{"compound": "AlGa3N4", "space_group": "P-43m", "method": "DFT-PBE", "volume [Å³ per atom]": 11.6}
{"compound": "GaHg", "space_group": "P213", "method": "DFT-PBE", "volume [Å³ per atom]": 23.3}
{"compound": "Ga₂Al₂NAsP₂", "space_group": "Pm", "method": "PET-MAD-S 1.6 (machine-learned potential)", "volume [Å³ per atom]": 18.5}
{"compound": "Al₄SbAs₂P", "space_group": "P-42m", "method": "DFT-PBE", "volume [Å³ per atom]": 24.4}
{"compound": "YZrB₄", "space_group": "Immm", "method": "DFT-PBE", "volume [Å³ per atom]": 11.1}
{"compound": "VCoB2", "space_group": "I-4m2", "method": "PET-OMat-S (machine-learned potential)", "volume [Å³ per atom]": 8.5}
{"compound": "MgCdZn₂O₄", "space_group": "Amm2", "method": "DFT-PBEsol", "volume [Å³ per atom]": 13.4}
{"compound": "In6SbAs4P", "space_group": "Cm", "method": "DFT-PBEsol", "volume [Å³ per atom]": 28.7}
{"compound": "PdPt₇Se₈", "space_group": "Pm", "method": "DFT-PBEsol", "volume [Å³ per atom]": 19.5}
{"compound": "ZnSiO₃", "space_group": "R32", "method": "revPBE+D3", "volume [Å³ per atom]": 9.1, "experiment": "ZnSiO3 (C2/c): volume = 11.05 Å³/atom (diffraction)"}
{"compound": "Si6C3Sn2Ge", "space_group": "Cm", "method": "DFT (r2SCAN)", "volume [Å³ per atom]": 17.3}
{"compound": "InAlO₃", "space_group": "C2/m", "method": "DFT-PBEsol", "volume [Å³ per atom]": 11.8}
{"compound": "PtRu2GaAl2", "space_group": "Cmmm", "method": "PET-OMat-S (machine-learned potential)", "volume [Å³ per atom]": 13.9}
{"compound": "GeSb₂Te₄", "space_group": "R3m", "method": "rev-vdW-DF2", "volume [Å³ per atom]": 31.2}
{"compound": "GaAlPSb", "space_group": "R3m", "method": "DFT (r2SCAN)", "volume [Å³ per atom]": 24.7}
{"compound": "InGa4As3Sb2", "space_group": "Imm2", "method": "PET-OMat-S (machine-learned potential)", "volume [Å³ per atom]": 27.4}